Computed values

compound  space group  case  method  remark  result  lab value
Ag$_3$HfS$_4$Tl  P$\bar{4}$3m  -  DFT (PBEsol)  -  lowest zone-center optical phonon frequency (negative if imaginary) 41.78 cm⁻¹; direction-averaged optical dielectric constant 5.966; isotropically averaged refractive index n(λ → ∞) 2.442; birefringence Δn (n$_e$ − n$_o$) 0.000  -
Se  Cmme  at 3 GPa  HSE06+D3(BJ)  -  V/N 24.3 Å^3/atom  Se (P21/c) at ambient pressure: volume = 28.47 Å³/atom (173 K, diffraction)
C$_2$Mn$_4$PSe  P$\bar{6}$m2  -  r2SCAN meta-GGA  -  electronic density of states near the Fermi level (within about 0.2 eV) 0.448 states/eV per atom; near-E$_F$ spin polarization 8.42 %; Hill shear modulus 74.68 GPa; Young's modulus (Voigt–Reuss–Hill average) 185.3 GPa; C11 209.3 GPa; C12 58.56 GPa  -
BiGeNaTe$_3$  P3m1  -1% uniaxial strain along [0001]  r2SCAN meta-GGA  -  harmonic average of the effective mass of holes over crystal directions 0.470 mₑ; ΔE vs. the undeformed cell 0.415 meV atom⁻¹; applied uniaxial stress (σ > 0 for tension) -0.418 GPa  -
Cr3C2  Pnma  -  DFT (PBEsol)  -  electronic density of states near the Fermi level (within about 0.4 eV) 0.681 states/eV per atom  -
K$_2$SSeTeZn$_2$  Cm  -  r2SCAN meta-GGA  doubtful  harmonic average of the effective mass of holes over crystal directions 0.544 mₑ  -
CHf$_3$Ni  Cmcm  -  DFT (PBEsol)  -  K$_0$ 169 GPa  -
AuGaNiPd$_3$  P$\bar{6}$m2  -  PET-OMat-S (machine-learned potential)  -  V/N 15.2 Å^3/atom  -